First-principles data

When orthorhombic BiLi4K2As [Pmm2] is calculated with r2SCAN, the hole mass (harmonic mean over directions) is 0.309 m_e, the highest zone-centre vibration of the computed cell is 428.8 cm⁻¹ and the energy of mixing from KLi2Bi and KLi2As in the Pmmn structure is 12.51 meV/atom.
When cubic ordered Mg0.75Hg0.25S [P-43m] (ε_[001] = -0.75%, uniaxial) is calculated with LDA, the energy relative to the unstrained cell is 0.128 meV/atom and the uniaxial stress, positive in tension is -0.199 GPa.
We ran MGGAC on triclinic CuY3O6 [P-1] and found that its mean electron mass is 2.11 m_e.
When unstrained SrIn2O4 (tunnel structure, Pnma) is measured, the band gap is 3.6 eV. We ran HSE06 on CaFe2O4-type strontium indate ((001) biaxial strain, ε = +1.6%) and found that its calculated smallest direct gap is 3.377 eV.
We ran r2SCAN+rVV10 on rhombohedral MgB2GeO6 [R-3] ((11-20) biaxial strain, ε = +3%) and found that its volume is 9 Å³/atom.
When Co2PtAl3 [P4/mmm] is calculated with HSE06, the volume is 12 Å³/atom.
When monoclinic AgTe2S [Cm] is calculated with r2SCAN+SOC, the volume is 27 Å³/atom.
When hexagonal ZnCdRb2P2 [P-6m2] is calculated with PBEsol, the shear modulus (Hill average) is 22.89 GPa, the Young's modulus (Hill average) is 56.52 GPa, the elastic constant C11 is 97.83 GPa, the elastic constant C12 is 35.64 GPa, the elastic constant C13 is 10.31 GPa and the elastic constant C33 is 45.11 GPa.
When tetragonal Ti2BiKO6 [P4mm] is calculated with PBEsol, the lowest optical phonon at the zone centre (negative if imaginary) is 65.32 cm⁻¹.
We ran HSE06 on tetragonal In2ScYN4 [P-42m] and found that its calculated smallest direct gap is 2.513 eV.
When tetragonal Mg2Sr2SiGe [P4mm] is calculated with r2SCAN, the density of states within about 0.2 eV of the Fermi level is 0.046 states/eV per atom.
When rhombohedral Zn3FeTa2 [R-3m] (lattice fixed to that of Zr2FeZn3) is calculated with PBEsol, the density of states within about 0.4 eV of the Fermi level is 0.937 states/eV per atom, the highest zone-centre vibration of the computed cell is 317.1 cm⁻¹ and the largest spin moment on one atom is 2.091 μB.
We ran PET-OMAD-S (machine-learned potential) on Ag3BiSe4 [I-42m] (remark: without LO-TO splitting) and found that its top optical phonon is 175 cm-1.
When trigonal Zn4CdMg3Te8 [P3m1] is calculated with PBEsol, the calculated smallest direct gap is 0.984 eV.
When Sn5Ge3Si2 [R3m] is calculated with AM05 (remark: doubtful: it includes the strain energy of another functional's geometry), the energy of formation is 0.1 eV/atom.
When rhombohedral ordered Zn0.8Hg0.2Te [R3m] is calculated with PBEsol, the calculated band gap is 0.4 eV.
When orthorhombic AuRh2Mg3 [Cmmm] is calculated with LDA, the density of states within about 0.2 eV of the Fermi level is 0.231 states/eV per atom.
We ran MACE-MPA-0 (machine-learned potential) on Hf4AuZn [Cmmm] (remark: without LO-TO splitting) and found that its top optical phonon is 148 cm-1.
When tetragonal CuAgMg [P4/nmm] is calculated with PET-MAD-S 1.6 (machine-learned potential) (remark: without LO-TO splitting), the top optical phonon is 259 cm-1.
When cubic InPd2Gd [Fm-3m] ((001) biaxial strain, ε = +1%) is calculated with r2SCAN, the density of states within about 0.2 eV of the Fermi level is 0.533 states/eV per atom, the mean Fermi velocity is 6.566 10⁵ m/s, the spin polarisation near the Fermi level is 0.96 %, the largest spin moment on one atom is 7.116 μB, the energy relative to the unstrained cell is 1.227 meV/atom and the mean in-plane stress, positive in tension is 1.095 GPa.
We ran HISS on L12 Pd3Ti [Pm-3m] and found that its density of states within about 0.4 eV of the Fermi level is 0.492 states/eV per atom.
When trigonal TiSiC2 [P3m1] (ε_[0001] = -1%, uniaxial) is calculated with PBEsol, the volume is 11 Å³/atom.
In the lab, unstrained AgGaO2 (Pna21) shows a band gap of 2.19 eV (powder). When α-silver gallium oxide [R-3m] (shear strain of +3% between the [11-20] and [0001] directions) is calculated with HSE06, the calculated smallest direct gap is 3.446 eV, the energy relative to the unstrained cell is 0.493 meV/atom and the shear stress is 0.439 GPa.
In the lab, In0.5Al0.5P (alloy, F-43m) shows a smallest direct gap of 2.69 eV (film, 5 K). We ran GW (G0W0@r2SCAN) on tetragonal ordered In0.5Al0.5P [P-4m2] ((001) biaxial strain, ε = +2%) and found that its calculated smallest direct gap is 2.532 eV.